DFT results

Within r2SCAN50, ordered Ga$_{0.25}$Al$_{0.75}$P$_{0.5}$As$_{0.5}$ (Pmm2) (6 GPa) is found to have a theoretical smallest direct gap of 4.071 eV. Within HSE06+D3(BJ), GaAlO3 (R3m) (at 0.5 GPa) is found to have a theoretical smallest direct gap of 3.656 eV. When GaAlO3 (alloy, R-3c) is measured, the band gap is 6.45 eV (film, XPS energy-loss onset). Within HSE06, Mg2SeTe (R-3m) (+1% uniaxial strain along [1-100]) is found to have a theoretical smallest direct gap of 2.046 eV, an energy relative to the unstrained cell of 0.646 meV/atom and a uniaxial stress, positive in tension of 0.913 GPa. Ag$_{2}$HgSiTe$_{4}$ (Pmn2$_{1}$) was studied in r²SCAN, where its theoretical smallest direct gap equals 0.329 eV. Within HSE12s, zinc-blende GaN (F-43m) (-1.2% biaxial strain in the (110) plane) is found to have a theoretical smallest direct gap of 3.293 eV. Experiment gives unstrained GaN (cubic, F-43m) a band gap of 3.3 eV. GaAl$_{2}$N$_{3}$ (I4/mmm) ((001) biaxial strain, ε = -0.8%) was studied in HSE06, where its theoretical smallest direct gap equals 5.144 eV. Measurements on GaAl2N3 (alloy, P63mc) find a band gap of 4.87 eV (film, optical transmittance and reflectance). Within PBEsol, RbSiH$_{2}$ (C2) ((100) biaxial strain, ε = -1%) is found to have a theoretical smallest direct gap of 2.275 eV. Sr$_{3}$Al$_{2}$O$_{6}$ (tristrontium aluminate) (I4/mmm) was studied in B3PW91, where its theoretical smallest direct gap equals 4.166 eV. Experiment gives Sr3Al2O6 (Pa-3) a band gap of 6.3 eV. KCdSbCl$_{6}$ (P312) was studied in HISS+SOC, where its theoretical smallest direct gap equals 4.386 eV. Li2LaBiTe4 (P2/m) was studied in HSE06, where its theoretical smallest direct gap equals 1.985 eV. Within HSE06, Rb2MoO2S2 (C2/c) is found to have a theoretical smallest direct gap of 3.356 eV. Ba3Ag2Cd2As4 (P-3m1) (on the lattice of Ba3Au2Cd2As4) was studied in HSE06, where its theoretical smallest direct gap equals 0.416 eV. Al2SbBi (I-42d) was studied in HSE06, where its theoretical smallest direct gap equals 1.223 eV. ordered In$_{0.4}$Al$_{0.6}$N (R$\bar{3}$m) (+2% uniaxial strain parallel to [11$\bar{2}$0]) was studied in LAK, where its theoretical smallest direct gap equals 3.175 eV. In2GaAlSb4 (Pm) was studied in HSE06, where its theoretical smallest direct gap equals 0.453 eV and its hole mass (harmonic mean over directions) equals 0.092 m_e. Within sX-LDA, LaAlPAs (R3m) is found to have a theoretical smallest direct gap of 1.575 eV. Within HSE06, ordered In$_{0.75}$Ga$_{0.25}$P$_{0.25}$As$_{0.75}$ (P3m1) is found to have a theoretical smallest direct gap of 0.516 eV. Within HSE06, Cs$_{2}$HgGeSe$_{4}$ (I$\bar{4}$2m) is found to have a theoretical smallest direct gap of 2.601 eV. Within HSE06, AgHg$_{2}$GaTe$_{4}$ (I$\bar{4}$2m) (using the AgCd$_{2}$GaTe$_{4}$ cell parameters) is found to have a theoretical smallest direct gap of 0.560 eV. LaAgCdSb$_{2}$ (P3m1) (1 GPa) was studied in MS2, where its theoretical smallest direct gap equals 0.633 eV. Within HSE06, ordered Sc$_{0.4}$In$_{0.2}$Al$_{0.4}$N (R$\bar{3}$m) is found to have a theoretical smallest direct gap of 2.861 eV. AuC$_{2}$N$_{3}$ (Cmcm) ((001) biaxial strain, ε = +1.2%) was studied in HSE06+D3, where its theoretical smallest direct gap equals 3.887 eV, its energy relative to the unstrained cell equals -0.111 meV/atom and its mean in-plane stress, positive in tension equals 0.219 GPa. Within DD-RSH-CAM, ordered ZnS$_{0.75}$Se$_{0.25}$ (Amm2) is found to have a theoretical smallest direct gap of 3.552 eV. Within LDA, CaBiAsO$_{6}$ (P312) ((11$\bar{2}$0) biaxial strain, ε = +0.5%) is found to have a theoretical smallest direct gap of 1.811 eV.